DFT results

r²SCAN with the coupling to phonons predicts that SrNi2Si [R-3m] has a γ (r2SCAN) of 6.55 mJ/(mol K²).
r²SCAN+rVV10 predicts that hexagonal W2Si3As3SeS3 [P-6, no. 174] has a formation energy per atom of -0.46 eV atom⁻¹.
Meep, on r²SCAN with the gap of HSE06 predicts that tetragonal ZrPb6O8 [I4/mmm, no. 139] has a wire-grid polarizer extinction ratio at 248 nm of 48.8 dB and a transmission of the wire grid at 248 nm of 39 %.
In the lab, Al5C3N (P63mc) shows a volume of 11.22 Å³/atom (diffraction). r2SCAN meta-GGA gives Al5C3N [P63/mmc] a volume per atom of 11.1 A^3/atom.